DFT results

HSE06 run on Hf3Co2Cu3 (P-62m, No. 189) finished: density of states within about 0.2 eV of the Fermi energy = 0.459 states/eV per atom
LDA run on K4CdAsP (R3m, No. 160) (remark: doubtful: it includes the strain energy of another functional's geometry) finished: ΔHf = -0.39 eV per atom
r2SCAN run on NbW (Amm2, No. 38), -0.8% strain applied along the [001] axis finished: longest Nb–X distance (X = first-shell neighbor) = 3.285 Å, avg. transverse strain εT = 0.325 %
rev-vdW-DF2 run on zirconium(IV) telluride (P63mc, No. 186) finished: cell volume per atom = 30.5 Å³/atom
PBEsol run on YGeNO2 (Imma, No. 74) finished: effective mass of electrons = 0.74 m_e
r2SCAN run on magnesium methanide (Fm-3m, No. 225) finished: cell volume per atom = 13.2 Å³/atom
SevenNet-0 (machine-learned potential) run on Ca4Ni4Al (C2/m, No. 12), (010)-plane biaxial strain: +0.75% finished: strain energy = 0.443 meV/atom, mean biaxial stress (tension positive) = 0.458 GPa
r2SCAN run on trigonal BaSi2 (P-3m1), +0.75% biaxial strain in the (11-20) plane finished: unit-cell edge length a = 4.073 Å, c lattice constant = 5.416 Å, calculated density = 4.154 g/cm3, average nearest-neighbor distance = 2.735 Å, minimum distance from Ba to its nearest neighbors = 3.320 Å, longest Ba–X distance (X = first-shell neighbor) = 3.336 Å [measured: BaSi2 (high-pressure form, EuGe2 type, P-3m1): density = 4.26 g/cm³; unstrained BaSi2 (P-3m1): a = 4.047, c = 5.33 Å (diffraction)]
rSCAN run on tantalum(II) oxide (I-4m2, No. 119) (remark: doubtful: it includes the strain energy of another functional's geometry) finished: ΔHf = -1.53 eV per atom
LDA run on Sc2CuAlO5 (P3m1, No. 156) (remark: doubtful: the gap is so narrow that the bands may be crossed or inverted) finished: computed band-gap energy = 0.14 eV
r2SCAN run on AlInB8P6Sb4 (Pm, No. 6), +2% strain applied along the [010] axis finished: cell volume per atom = 16.6 Å³/atom
r2SCAN run on MnNi2 (P21/m), +3% uniaxial strain along [100] (remark: doubtful) finished: strain energy = 4.184 meV/atom, σ (uniaxial, tension positive) = 3.894 GPa
r2SCAN run on Rb2ZnSnTe4 (I-42m, No. 121), -1.5% [001] uniaxial strain, lateral dimensions fixed finished: reciprocal of the direction-averaged inverse hole effective mass = 0.699 m_e, strain energy = 1.416 meV/atom, σ (uniaxial, tension positive) = -0.812 GPa
WC run on Ba2ZnO3 (P-3m1, No. 164) finished: reciprocal of the direction-averaged inverse hole effective mass = 0.948 m_e
mBEEF run on SrAgO2 (P4/mmm, No. 123) finished: computed band-gap energy = 0.00 eV
PBEsol run on CdGa2PbAs4 (I-42m, No. 121) finished: cell volume per atom = 26.0 Å³/atom
r2SCAN run on NbPt3 (P21/m), at 15 GPa finished: density of states within about 0.4 eV of the Fermi energy = 0.454 states/eV per atom
PBEsol run on InAlZnO4 (R3m, No. 160), using the InGaZnO4 cell parameters (remark: without LO-TO splitting) finished: highest Γ-point phonon frequency = 643 cm⁻¹
r2SCAN run on W2CoAl3 (R-3m, No. 166), (0001)-plane biaxial strain: -3% finished: out-of-plane strain normal to (0001) = 1.569 %
r2SCAN run on Sc2GeSe4 (Fd-3m, No. 227) finished: elastic stiffness coefficient c44 = 8.48 GPa, Hill-averaged Poisson ratio = 0.421, isotropic aggregate VP = 3.931 km/s, polycrystalline transverse sound velocity = 1.451 km/s, Debye temperature derived from elastic moduli = 165.8 K
MACE-MPA-0 (machine-learned potential) run on La6Co2Pd (P-31m, No. 162), 33% unlike-species pairs, P-31m ordering finished: total energy with respect to the P-31m configuration with 67% unlike-atom pairs = 6.864 meV/atom
PBEsol run on Y2CuAgSe4 (Pm, No. 6) finished: ΔHf = -1.21 eV per atom
PBEsol run on β-lutetium disilicate, pressurized to 1.5 GPa finished: cell volume per atom = 12.4 Å³/atom [measured: Lu2Si2O7 (C2/m) at ambient pressure: volume = 12.51 Å³/atom (293 K, diffraction)]
GW (G0W0@PBE) run on Ga2CuAgO4 (P-6m2) finished: computed min. direct gap = 1.975 eV
r2SCAN+D3(BJ)-ATM run on C3H7NO2Te (P212121, No. 19) finished: cell volume per atom = 10.7 Å³/atom
GFN1-xTB (tight binding) run on Ga6NP4As (P3m1, No. 156) finished: modulus of rigidity (Hill average) = 35.61 GPa, isotropic Young's modulus in the Voigt–Reuss–Hill (VRH) scheme = 91.00 GPa, elastic stiffness coefficient c11 = 122.3 GPa, elastic stiffness coefficient c12 = 47.94 GPa, elastic stiffness coefficient c13 = 34.87 GPa, elastic stiffness coefficient c33 = 134.7 GPa
HSE06 run on La3Al15Ge5O37 (Cc) finished: computed min. direct gap = 4.027 eV
v2-sregTM run on NaAlS2 (R-3m), on the lattice of AgAlS2 finished: computed band-gap energy = 1.68 eV
r2SCAN+SOC run on V2WFe2 (R-3m, No. 166) (remark: doubtful) finished: computed band-gap energy = 0.00 eV
PET-OMat-S (machine-learned potential) run on FeNi9Zn2 (P4/mmm, No. 123) finished: elastic stiffness coefficient c44 = 117.0 GPa, Hill-averaged Poisson ratio = 0.304, isotropic aggregate VP = 5.665 km/s, polycrystalline transverse sound velocity = 3.008 km/s, Debye temperature derived from elastic moduli = 447.1 K
LDA run on NbCu2 (Fd-3m, No. 227) finished: magnetization M = 0.00 μB/atom
r2SCAN-L run on TaNbNi (Fmmm, No. 69) (remark: doubtful: it includes the strain energy of another functional's geometry) finished: ΔHf = -0.20 eV per atom